1. rock-salt PbSe [Fm-3m], (001) surface, 9.2 Å film: PET-OMAD-S (machine-learned potential) surface energy 0.3 J/m2
2. S4 Sn1 V1 [C2/m, monoclinic], two-dimensional structure, number of layers: 2: PBE+D3(BJ) work function 6.0 eV
3. cubic BAs: LDA bulk modulus 144 GPa; vs experiment: bulk modulus = 148 GPa (zinc blende)
4. Sb2S3 [Pnma], sheet, 2 layers: SevenNet-0+D3(BJ) (machine-learned potential) cleavage energy 0.6 J/m2